Simulation summary

In experiments on ScVO4 (I41/a), the highest zone-centre phonon is 826.1 cm⁻¹ (powder, Raman). Within PET-OMAD-S+D3(BJ) (machine-learned potential), scandium vanadate (space group P2/c) (remark: without LO-TO splitting) is found to have a top optical phonon of 850 cm-1.
Within LDA, InGaS2Se (space group Cmc21) (ε_[010] = -1.5%, uniaxial) (remark: without LO-TO splitting) is found to have a top optical phonon of 384 cm-1.
orthorhombic nickel germanide (space group Pnma) (ε_[001] = +2%, uniaxial) was studied in HSE06 (remark: without LO-TO splitting), where its top optical phonon equals 273 cm-1.
W4Cu (space group I4/m) was studied in PBEsol (remark: without LO-TO splitting), where its top optical phonon equals 204 cm-1.
ZrOHI (space group R-3m) was studied in HSE06+D3(BJ) (remark: without LO-TO splitting), where its top optical phonon equals 1326 cm-1.
Within BEEF-vdW, alpha-TiPt (shear strain of +3.38% between the [100] and [010] directions) (remark: without LO-TO splitting) is found to have a top optical phonon of 244 cm-1.
Within PET-OMAD-S (machine-learned potential), WV2SiC4 (space group P3m1) (remark: without LO-TO splitting) is found to have a top optical phonon of 753 cm-1.
Within PET-OMAD-S (machine-learned potential), MAX-phase Zr2InN ((11-20)-plane biaxial strain: +2%, cell clamped out of plane) (remark: without LO-TO splitting) is found to have a top optical phonon of 511 cm-1.
Within CHGNet 0.3.0 (machine-learned potential), SrV2O6 (space group C2/m) (remark: without LO-TO splitting) is found to have a top optical phonon of 915 cm-1.
Within HSE06, SrCa2TeO6 (space group R-3) (remark: without LO-TO splitting) is found to have a top optical phonon of 730 cm-1.
dizirconium silicide (space group I4/mcm) was studied in AM05 (remark: without LO-TO splitting), where its top optical phonon equals 338 cm-1.
CaMnS2O8 (space group C2/m) (using the CaCoS2O8 cell parameters) was studied in HSE06 (remark: without LO-TO splitting), where its top optical phonon equals 1283 cm-1.
AgPt5 (space group C2/m) was studied in PBEsol (remark: without LO-TO splitting), where its top optical phonon equals 207 cm-1.
SrPd2Al3 (space group P6/mmm) was studied in HSE06 (remark: without LO-TO splitting), where its top optical phonon equals 363 cm-1.
In3GaSbAs3 (space group Amm2) ((100) plane strained biaxially by +1.2%) was studied in r2SCAN (remark: without LO-TO splitting), where its top optical phonon equals 223 cm-1.
Within BEEF-vdW, NiSn (space group P63/mmc) (remark: without LO-TO splitting) is found to have a top optical phonon of 239 cm-1.